Calculated properties

At the GGA-PBEsol level, TlTi5S8 (C2/m, No. 12) shows an atomic volume of 17.8 Å³ per atom.
According to GGA-PBE, CuGaTe2 (P4/mmm) has an atomic volume of 23.5 Å³ per atom.
According to MACE-MPA-0+D3(BJ) (machine-learned potential), YLuTa2O8 (P2, No. 3) (-1.2% biaxial strain in the (010) plane) has an atomic volume of 12.0 Å³ per atom.
At the PET-OMat-S (machine-learned potential) level, MgGeP2 (R-3m, No. 166) shows an atomic volume of 18.1 Å³ per atom.
At the PET-OMAD-S (machine-learned potential) level, ScAlO3 (R32, No. 155) (+1.5% uniaxial strain along [0001]) shows an atomic volume of 10.1 Å³ per atom. When unstrained ScAlO3 (Pnma) is measured, the volume is 9.30 Å³/atom (293 K, diffraction).
At the GGA-PBEsol level, Gd2CuO4 (I4/mmm, No. 139) shows an atomic volume of 12.5 Å³ per atom. In the lab, it shows a volume of 12.75 Å³/atom (diffraction).
According to PET-MAD-S 1.6+D3(BJ) (machine-learned potential), Mo2S3Se (C2/m) (+0.8% biaxial strain in the (100) plane) has an atomic volume of 18.9 Å³ per atom.
According to MACE-MPA-0 (machine-learned potential), TiSi (Cmmm, No. 65) has an atomic volume of 14.4 Å³ per atom.